DFT results

crystal  space group  system  functional  cell volume per atom [Å³ per atom]  expt.
Ta2Pd3Pt3  Pmmm  -  r2SCAN  15  -
1T-VSe2  P-3m1  -  rVV10  21  -
HfPdCu  I4mm  -1.5% biaxial strain in the (110) plane  HISS  16  -
cubic PbTiO3  Pm-3m  -  r2SCAN  12  PbTiO3 (P4mm): volume = 12.63 Å³/atom (diffraction)
ordered VTa0.5Nb0.5O4  Cmm2  ferromagnetic  r2SCAN  11  -
NiTi  P-3  uniaxial [0001] strain of +1%  PBEsol  13  unstrained NiTi (P-3): volume = 13.66 Å³/atom (diffraction)
Mg6SnO8  Fm-3m  +1.5% biaxial strain in the (001) plane  HSE06  11  -
Nb8Ti  I4/mmm  -  r2SCAN  18  -